DFT results

| Crystal | Space group | System | Functional | Result | experimental value |
|---|---|---|---|---|---|
| GeSb2Se2Te2 | R-3m | at 2 GPa | r2SCAN | unit cell dimension a 4.107 Å; lattice parameter c 37.30 Å; mass per unit volume 6.667 g/cm^3; ⟨dNN⟩ 2.874 Å; shortest Se–X distance (X in the first shell) 2.871 Å; maximum first-shell bond length around selenium 3.127 Å | - |
| Os2PO5 | I41/amd | -2% uniaxial strain along [001] | r2SCAN | unit cell dimension a 5.455 Å; lattice parameter c 12.51 Å; mass per unit volume 8.764 g/cm^3; ⟨dNN⟩ 1.735 Å; shortest P–X distance (X in the first shell) 1.531 Å; maximum first-shell bond length around phosphorus 1.531 Å | - |
| C12H36Cl12O6S6Tc3 | P-1 | at 3 GPa | r²SCAN+rVV10 | unit cell dimension a 8.236 Å; b 8.532 Å; lattice parameter c 12.62 Å; mass per unit volume 2.337 g/cm^3; ⟨dNN⟩ 1.402 Å; shortest Cl–X distance (X in the first shell) 2.296 Å | C12H36Cl12O6S6Tc3 (P-1): a = 8.703, b = 8.968, c = 13.901 Å (200 K, X-ray diffraction, on the paper's own axes) |
| Rb2NbBr2I4 | I4/mmm | - | r2SCAN | unit cell dimension a 8.258 Å; lattice parameter c 10.44 Å; mass per unit volume 4.343 g/cm^3; ⟨dNN⟩ 2.972 Å | - |